Simulation summary

Calculations on Sc3CoB2C2 in Imm2 with PBEsol yield a formation energy of -0.4 eV atom⁻¹.

Calculations on Ga2Al3Sb4As in R3m with PBEsol (remark: doubtful: it includes the strain energy of another functional's geometry) yield a formation energy of -0.2 eV atom⁻¹.

With PBE, we obtain for Bi2ScFeO6 in Cm a formation energy of -1.7 eV atom⁻¹.

Calculations on ordered Mg0.625Zn0.375O in R3m with PBE+D3(BJ) (remark: doubtful: it includes the strain energy of another functional's geometry) yield a formation energy of -2.2 eV atom⁻¹.

Calculations on Li2I3 in R-3c with AM05 (remark: doubtful: it includes the strain energy of another functional's geometry) yield a formation energy of -0.9 eV atom⁻¹.

With MACE-MPA-0 (machine-learned potential), we obtain for K6BiAs in P4/mmm a formation energy of -0.3 eV atom⁻¹.

Calculations on ordered CdSe0.2Te0.8 in Imm2 with LDA yield a formation energy of -0.3 eV atom⁻¹.

With LDA, we obtain for Ta2RuN3 in P-6 a formation energy of -0.7 eV atom⁻¹.

Calculations on LaMnSi in P4/nmm (magnetic ordering: ferromagnetic) with LDA (remark: doubtful: it includes the strain energy of another functional's geometry) yield a formation energy of -0.5 eV atom⁻¹.

Calculations on CdSi4 in Fmmm with r2SCAN+SOC (remark: doubtful: it includes the strain energy of another functional's geometry) yield a formation energy of 0.4 eV atom⁻¹.

Calculations on ordered SnSe0.5Te0.5 in P-6m2 with MACE-MPA-0 (machine-learned potential) yield a formation energy of -0.3 eV atom⁻¹.

Calculations on β-In2Se3 in R-3m with vdW-DF-C09 yield a formation energy of -0.5 eV atom⁻¹. In the lab, In2Se3 (R3m) shows a formation enthalpy of -275.8 kJ/mol (recommended value from an assessment of experiments).